Simulation summary

RhCa2Si (space group P4/nmm) by r2SCAN → ΔEf -0.52 eV per atom
TaZr2Co2N5 (space group C2/m) by r2SCAN → ΔEf -1.08 eV per atom
Cu15Ga2Sb3 (space group P3), no spin by r2SCAN+rVV10 → ΔEf 0.06 eV per atom
AlCu5O4 (space group Pnna) by r2SCAN → ΔEf -1.08 eV per atom
MoBaO3 (space group P63/mmc) by r2SCAN → ΔEf -2.62 eV per atom; vs experimental value: MoBaO3 (Pm-3m): formation enthalpy = -1234 kJ/mol
K15BiO20P4 (space group I-4) by r2SCAN → ΔEf -2.17 eV per atom
Ru3P4 (space group Pmn21) by r2SCAN+rVV10 → ΔEf -0.62 eV per atom
MnHoPS (space group Pmn21) by r2SCAN+rVV10 → ΔEf -1.51 eV per atom
TaIr (space group Cmcm) by r2SCAN+rVV10 → ΔEf -0.64 eV per atom
VTiO4 (space group Amm2) by r2SCAN+U → ΔEf -2.86 eV per atom
Ta2SbO7 (space group P1) by r2SCAN+rVV10 → ΔEf -2.65 eV per atom
Nb4Si3 (space group Cmcm) by r2SCAN → ΔEf -0.55 eV per atom
HgSeS3 (space group P31) by r2SCAN → ΔEf -0.03 eV per atom
WAl2O6 (space group P42/mnm) by r2SCAN → ΔEf -2.85 eV per atom
GaPt3 (space group P1), without spin polarization by r2SCAN → ΔEf -0.36 eV per atom; vs experimental value: GaPt3 (Pm-3m): formation enthalpy = -165 kJ/mol (powder, direct synthesis calorimetry at 1373 K)
Ti5K2Se8 (space group Pm) by r2SCAN → ΔEf -1.35 eV per atom
Fe4LuSi2 (space group Pnnm) by r2SCAN → ΔEf -0.40 eV per atom
VCu2O5 (space group C2/m) by r2SCAN → ΔEf -1.45 eV per atom
VSc3O (space group P4/mmm) by r2SCAN → ΔEf -1.22 eV per atom
Ga3Mn3Mg4Ge2 (space group P-6m2) by r2SCAN → ΔEf -0.03 eV per atom
GeSb4Se4 (space group R-3m) by r2SCAN+D4 → ΔEf -0.17 eV per atom
Fe6Ga2B (space group Pnnm) by revTPSS → ΔEf -0.12 eV per atom
PtHfTeSe6 (space group P1) by r2SCAN → ΔEf -0.66 eV per atom
MoPdBa2Te4 (space group P1) by r2SCAN → ΔEf -1.16 eV per atom